SevenNet-l3i5 (machine-learned potential) gives Li$_{2}$NbTaO$_{6}$ in R$\bar{3}$ a lowest optical phonon at the zone centre (negative if imaginary) of -99.47 cm⁻¹.

RPBE predicts that MgBi$_{2}$TiO$_{6}$ in R3 (remark: doubtful) has a hole mass (harmonic mean over directions) of 1.739 m_e.

DFT (PBEsol) predicts that IrCoGe in P63/mmc (at 6 GPa) has a lattice constant a of 4.008 Å, a lattice constant c of 5.324 Å, a density of 14.52 g/cm³, a mean distance to the nearest neighbour of 2.430 Å, a shortest distance from Co to its first shell of neighbours of 2.314 Å and a longest distance from Co to its first shell of neighbours of 2.314 Å.

PET-OMat-S (machine-learned potential) gives GeSi3O8 in P3 (-1.5% uniaxial strain along [1-100]) a volume of 15.7 Å³/atom.

DFT (PBE) predicts that Au has a bulk modulus of 140 GPa. In the lab, it shows a bulk modulus of 166 GPa (298 K).

DFT (PBEsol) gives TiVO$_{4}$ in Cmmm (-1.6% biaxial strain parallel to (100)) a lattice constant a of 6.478 Å, a lattice constant b of 6.397 Å, a lattice constant c of 2.829 Å, a density of 4.613 g/cm³, a mean distance to the nearest neighbour of 1.903 Å and a shortest distance from V to its first shell of neighbours of 1.884 Å.

DFT (PBEsol) predicts that cubic Cs$_{3}$AlF$_{6}$ ([111] axis strained by +2%, remaining dimensions unchanged) (remark: without LO-TO splitting) has a highest zone-center phonon frequency of 539 cm-1.

PBE+D3(BJ) predicts that WMo$_{2}$VTe$_{8}$ in Pm has a formation energy of -0.23 eV/atom.

DFT (PBE) gives Ta$_{4}$Mo$_{2}$RuCo in R$\bar{3}$m (-2% biaxial strain parallel to (0001)) a density of states within about 0.2 eV of the Fermi level of 0.479 states/eV per atom, a spin polarisation near the Fermi level of 45.81 % and a largest spin moment on one atom of 1.050 μB.

PBE+D3(BJ) predicts that W$_{3}$MoSe$_{4}$Te$_{4}$ in Cm (remark: doubtful) has a mean electron effective mass of 0.48 m_e.

DFT (PBE) gives CdZnW$_{2}$O$_{8}$ in P2 (-0.8% biaxial strain parallel to (100)) a mean electron effective mass of 1.64 m_e.

PET-OMat-S (machine-learned potential) predicts that PrNi$_{2}$Si$_{3}$ in P6/mmm (remark: without LO-TO splitting) has a highest zone-center phonon frequency of 390 cm-1.

PET-OMat-S (machine-learned potential) gives WMo$_{2}$ in P$\bar{3}$m1 (+1.5% [0001] uniaxial strain) a lowest optical phonon at the zone centre (negative if imaginary) of 177.3 cm⁻¹.

PBE+U predicts that NaScMnO$_{4}$ in Imma has a computed gap between filled and empty bands at the mesh's k-points, which can be wider than the band gap (0 if under 0.1 eV) of 1.24 eV.

PET-MAD-S 1.6 (machine-learned potential) gives K2BiCPO7 in P21/m (+4.5% uniaxial strain along [100], other dimensions held) an energy relative to the unstrained cell of 5.157 meV/atom and a uniaxial stress, positive in tension of 2.067 GPa.

PBE+D3(BJ) gives Sn4S5Te3 in Cm a shortest distance from S to its first shell of neighbours of 2.592 Å and a longest distance from S to its first shell of neighbours of 2.671 Å.

r2SCAN meta-GGA gives GeSc$_{2}$Se$_{2}$Te$_{2}$ in I$\bar{4}$m2 a formation energy of -1.12 eV/atom.

HSE06@PBE predicts that B$_2$O$_6$ZnZr in R-3 has a computed band gap of 6.23 eV.

DFT (PBEsol) gives HfZrTi2O8 in Pmm2 a volume of 9.9 Å³/atom.

r2SCAN meta-GGA predicts that RuIrSi$_{4}$ in R$\bar{3}$m has a density of states within about 0.2 eV of the Fermi level of 0.366 states/eV per atom.

DFT (PBE) predicts that ScGaN2 in P-3m1 (on the lattice of ScAlN2) has a computed band gap of 0.46 eV.

r²SCAN+SOC predicts that NbSi$_{6}$C$_{7}$ in R3m (+2% biaxial strain parallel to (0001)) has a density of states within about 0.4 eV of the Fermi level of 0.153 states/eV per atom.

DFT (PBE) gives SrAl$_{2}$Ge$_{2}$ in P$\bar{3}$m1 a density of 4.022 g/cm³, a mean distance to the nearest neighbour of 2.709 Å, a lattice constant a of 4.268 Å, a lattice constant c of 7.506 Å and a mean distance from the Ge site to its 4 nearest neighbours of 2.601 Å. When it is measured, a = 4.225, c = 7.448 Å (trigonal CaAl2Si2-type, 300 K, powder X-ray diffraction).

DFT (PBE) predicts that InAlPAs in Pmm2 (+1.5% biaxial strain parallel to (001)) has a volume of 25.1 Å³/atom.

PBE+D3(BJ) predicts that NbSSe in P-3m1 (on the lattice of MoSSe) has a density of states within about 0.2 eV of the Fermi level of 0.835 states/eV per atom.

r2SCAN meta-GGA predicts that Ga$_{2}$TeS in Fmmm (under 4.5 GPa pressure) has a lattice constant a of 6.319 Å, a lattice constant b of 10.55 Å, a lattice constant c of 10.83 Å, a density of 5.505 g/cm³, a mean distance to the nearest neighbour of 2.585 Å and a shortest distance from S to its first shell of neighbours of 2.290 Å.

SevenNet-l3i5 (machine-learned potential) gives β-brass (CuZn) in Pm$\bar{3}$m (-1.2% biaxial strain parallel to (110)) an energy relative to the unstrained cell of 1.779 meV/atom and a mean in-plane stress, positive in tension of -1.891 GPa.

DFT (PBEsol) gives ZrV$_{4}$N$_{5}$ in Immm (+1.2% [100] uniaxial strain) a volume of 9.3 Å³/atom.

DFT (PBEsol) gives Lu$_{2}$AgTl in Fm$\bar{3}$m (under 3 GPa pressure) (remark: without LO-TO splitting) a highest zone-center phonon frequency of 111 cm-1.

DFT (PBEsol) predicts that Sr$_{2}$ZrSnO$_{6}$ in I4/m has a density of 5.934 g/cm³, a mean distance to the nearest neighbour of 2.167 Å, a lattice constant a of 5.713 Å, a lattice constant c of 8.251 Å and a mean distance from the Sn site to its 6 nearest neighbours of 2.059 Å.

DFT (PBE) gives delafossite AgAlO$_{2}$ in R$\bar{3}$m a computed band gap of 1.56 eV. Experimentally, it has an optical gap of 3.6 eV (powder, diffuse reflectance).

DFT (PBEsol) predicts that S2MoO9 in P-3m1 has a computed band gap of 0.00 eV.